According to r2SCAN, Bi₂SnIn₂ (space group No. 12) (remark: without LO-TO splitting) has a top zone-centre optical mode of 113 cm⁻¹.
At the r2SCAN level, dhcp Pd (space group P63/mmc) shows a cell volume per atom of 15 A^3/atom. When Pd (Fm-3m) is measured, the volume is 14.75 Å³/atom (diffraction).
At the r2SCAN level, AgYO₂ (space group No. 194) (pressurized to 16 GPa) shows a lowest zone-centre optic mode frequency (negative when imaginary) of -30.42 cm⁻¹, a mean electronic dielectric constant ε_∞ of 4.877, a mean long-wavelength refractive index of 2.208 and a linear birefringence (e-ray index minus o-ray index) of -0.108.
According to AM05, ordered KC₂N₂I₀.₅Br₀.₅ (space group No. 12) (remark: doubtful: the cell and its end members may not have kept one structure) has an energy of mixing ΔE_mix (reference states: KC₂N₂I and KC₂N₂Br, both in space group C2/m) of 0.684 meV per atom.
According to PBEsol, KI₂ (space group No. 12) has a formation enthalpy of -1.2 eV/atom.
At the r2SCAN level, AgPd₂W (space group No. 123) (under biaxial strain of +0.75% in the (001) plane) shows a lowest zone-centre optic mode frequency (negative when imaginary) of 89.12 cm⁻¹.
According to PBEsol, Pb₃S₂Br₂ (space group No. 12) (remark: doubtful) has a mean electronic dielectric constant ε_∞ of 7.905 and a mean long-wavelength refractive index of 2.812.
At the PBEsol level, HgRb₄Sb₂ (space group No. 166) shows a bulk elastic modulus of 12 GPa.
At the rVV10 level, ordered GeSe₀.₅Te₀.₅ (space group No. 160) (under uniaxial strain of +3% in the [1-100] direction, other dimensions fixed) shows a theoretical E_g^dir of 1.111 eV.
According to AFQMC, AlPTeSe₃ (space group No. 1) has a cohesion energy of 3.257 eV/atom.
According to HSE06, Ba2AlNbO6 (space group Fm-3m) has a density of 6.485 g/cm3, an average nearest-neighbour interatomic distance of 2.145 Å, a lattice constant a of 7.950 Å and a ⟨d_NN⟩ (Nb site, 6-fold coordination) of 2.000 Å.
According to PBEsol, NbPtNi4 (space group F-43m) has a cell volume per atom of 12 A^3/atom.
According to r2SCAN, Pt₂P₃N (space group No. 4) has a formation enthalpy of -0.4 eV/atom.
At the r2SCAN level, ordered WAl₀.₅Ga₀.₅S₄ (space group No. 8) shows a lattice constant a of 11.15 Å, a b-axis length of 6.790 Å, a length of lattice vector c of 6.126 Å, a density of 5.208 g/cm3, an average nearest-neighbour interatomic distance of 2.321 Å and a conventional unit-cell parameter β of 97.55 deg.
At the TASK level, InSc₄YN₆ (space group No. 156) shows a theoretical E_g^dir of 1.986 eV.
According to PBEsol, InKS₃ (space group No. 36) has a formation enthalpy of -0.5 eV/atom.